First-principles data

Compound; Space group; System; measured; Theory; Calculated energy band gap [eV]
ordered TiSnS2.5Se1.5; No. 6; on the lattice of Zr2Sn2S5Se3; -; DFT (LDA); 0.00
Ba2ZrSnO6; No. 225; at 8 GPa; BaZr0.5Sn0.5O3 (alloy, Pm-3m) at ambient pressure: band gap = 4.2 eV (UV-vis diffuse reflectance at room temperature); HSE06@PBE; 6.56